{"formula": "blue gold (AuIn2)", "case": "-0.5% biaxial strain in the (110) plane", "xc": "r2SCAN+SOC", "volume per atom [Å³/atom]": 23, "lab value": "unstrained AuIn2 (Fm-3m): volume = 22.91 Å³/atom (diffraction)"}
{"formula": "Pd2Te2SeS", "sg": "Pm", "xc": "PET-OMat-S (machine-learned potential)", "volume per atom [Å³/atom]": 22}
{"formula": "monoclinic BiGaS3", "sg": "P2_1/m", "xc": "PET-OMAD-S (machine-learned potential)", "volume per atom [Å³/atom]": 25}
{"formula": "L12 Fe3Pt", "sg": "Pm-3m", "case": "-1.2% biaxial strain in the (110) plane", "xc": "MEAM (force field)", "volume per atom [Å³/atom]": 12, "lab value": "unstrained Fe3Pt (Pm-3m): volume = 12.97 Å³/atom (diffraction)"}
{"formula": "Ba2MgRh", "sg": "R3m", "xc": "MACE-MPA-0 (machine-learned potential)", "volume per atom [Å³/atom]": 40}
{"formula": "tetragonal Ti2Ir2NiCuAl2", "sg": "P-4m2", "xc": "DFT-r2SCAN", "volume per atom [Å³/atom]": 14}
{"formula": "SbNO", "sg": "Cc", "xc": "DFT-HSE06", "volume per atom [Å³/atom]": 21}
{"formula": "Ba2CuO2Br", "sg": "R-3m", "xc": "DFT-PBEsol", "volume per atom [Å³/atom]": 25, "lab value": "volume = 25.94 Å³/atom (diffraction)"}
{"formula": "tetragonal AgSn2", "sg": "I4/mcm", "xc": "HISS", "volume per atom [Å³/atom]": 24}
{"formula": "tetragonal ScAsO4", "sg": "I4_1/a", "xc": "DFT-PBEsol", "volume per atom [Å³/atom]": 10}
{"formula": "tetragonal AgInTe2", "sg": "I-42m", "case": "+1% biaxial strain in the (110) plane", "xc": "PET-MAD-S 1.6 (machine-learned potential)", "volume per atom [Å³/atom]": 35, "lab value": "unstrained AgInTe2 (I-42d): volume = 33.02 Å³/atom (diffraction)"}
{"formula": "rhombohedral AgTaCl6", "sg": "R-3", "xc": "DFT-HSE06", "volume per atom [Å³/atom]": 27}